Formula; Symmetry; Case; Theory; Remark; Result; experimental value
Ag₂Lu; I4/mmm; -; PET-MAD (a learned potential that was trained on r²SCAN), at its own relaxed structure and not DFT's; -; volume 20.0 Å³/atom; -
alpha-GaAgO₂; -; -; AM05; -; bulk modulus 152 GPa; bulk modulus 169 GPa (3-layer polytype, powder, synchrotron XRD to 9.7 GPa)
perovskite KNiF3; Pm-3m; -; r²SCAN+D4; -; "isotropic shear modulus 46.3 GPa; isotropic Young's modulus 118 GPa; isotropic Poisson's ratio 0.275; elastic constant C11 168 GPa; elastic constant C12 47.0 GPa; elastic constant C13 47.0 GPa"; shear modulus 45.6 GPa (perovskite, 298 K, Hill average of measured single-crystal constants, ultrasonic pulse), Poisson's ratio 0.273 (cubic perovskite, 298 K, Hill average of measured single-crystal elastic constants, ultrasonic pulse)
bcc Ba; -; -; HSE; -; "isotropic shear modulus 5.45 GPa; isotropic Young's modulus 13.5 GPa; isotropic Poisson's ratio 0.235; elastic constant C11 11.3 GPa; elastic constant C12 7.1 GPa; elastic constant C13 7.1 GPa"; shear modulus 4.9 GPa (bcc), Young's modulus 12.4 GPa (bcc), Poisson's ratio 0.28 (bcc), C11 12.6 GPa (single crystal), C12 8 GPa (single crystal)
Ho₂Ba₃P₄S₁₆; Pbcn; -; rVV10; 4f levels left out; calculated band gap 2.18 eV; -
orthorhombic SrH₂; -; -; vdW-DF-cx; -; "lattice constant a 6.279 Å; lattice constant b 3.821 Å; lattice constant c 7.243 Å"; a = 6.382, b = 3.874, c = 7.322 Å (powder X-ray diffraction, on the paper's own axes)
NaB₃O₅; P2₁/c; -; r²SCAN; -; formation energy -2.55 eV/atom; formation enthalpy -2299.1 kJ/mol (monoclinic, 298 K)
BaNaP₃O₉; P2₁2₁2₁; -; optB86b-vdW; -; "lattice constant a 5.739 Å; lattice constant b 11.070 Å; lattice constant c 12.300 Å"; a = 5.785, b = 11.055, c = 12.278 Å (diffraction, on the paper's own axes)
AlN; F-43m; -; HSE; -; formation energy -1.49 eV/atom; AlN (P63mc): formation enthalpy -318 kJ/mol (298.15 K)
alpha-SnS; -; -; GGA-PBE; -; "lattice constant a 11.442 Å; lattice constant b 4.021 Å; lattice constant c 4.460 Å"; a = 11.19, b = 3.98, c = 4.33 Å (295 K, synchrotron powder XRD, on the paper's own axes)
D-type Er₂S₃; -; based on the r2SCAN crystal structure; G0W0@HSE06; 4f levels left out; calculated least direct gap 3.04 eV; band gap 2.58 eV (monoclinic, single crystal)
ThOSe; P4/nmm; -; revTPSS; -; "lattice constant a 4.028 Å; lattice constant c 7.036 Å"; a = 4.038, c = 7.03 Å (PbFCl type)
skutterudite CoAs₃; -; -; optB88-vdW; -; formation energy -0.28 eV/atom; -
rhombohedral TiF₃; -; -; PBE+D3; -; volume 15.2 Å³/atom; volume 14.53 Å³/atom (diffraction)
Pb₃B₃O₁₀N; Pnma; -; revPBE+D3; D3 may have made this false; formation energy -1.56 eV/atom; -
CuCsS₆; P1̄; -; r²SCAN-L; -; "lattice constant a 7.264 Å; lattice constant b 10.806 Å; lattice constant c 11.249 Å; cell angle α 74.43 degrees; cell angle β 85.25 degrees; cell angle γ 78.13 degrees"; -
chalcopyrite ZnSiP₂; -; -; BLYP; of the electrons alone, at long wavelengths; "refractive index 3.24; birefringence 0.0221"; refractive index 3.31 (at 600 nm, in the basal plane, 300 K), size of the birefringence 0.0065 (at 2066 nm, 77 K)
Th3P4-type La₃S₄; -; -; revTPSS; -; bulk modulus 82 GPa; bulk modulus 71.3 GPa (experimental value quoted in Table 1)
HfPbO₃; Pbam; -; rev-vdW-DF2; -; "elastic constant C33 257 GPa; elastic constant C44 72.8 GPa; elastic constant C66 84.6 GPa"; -
TiCoSn; F-43m; -; r²SCAN; -; cohesive energy 4.47 eV per atom; -
V₂FeO₄; Fd3̄m; -; r²SCAN+U; -; calculated band gap 1.05 eV; -
chalcopyrite CdSiAs₂; -; based on the r2SCAN crystal structure; PBE0; -; calculated band gap 2.02 eV; band gap 1.55 eV (chalcopyrite, 298 K, direct)
cotunnite (PbCl₂); Pnma; -; MACE-MPA-0 (a learned potential that was trained on PBE), at its own relaxed structure and not DFT's; -; volume 27.9 Å³/atom; volume 25.91 Å³/atom (diffraction)
rutile-type NiF₂; -; -; AM05; -; "elastic constant C33 207 GPa; elastic constant C44 41.0 GPa; elastic constant C66 93.1 GPa"; C33 220.8 GPa (300 K, ultrasonic pulse superposition), C44 46.5 GPa (300 K, ultrasonic pulse superposition), C66 99.4 GPa (300 K, ultrasonic pulse superposition)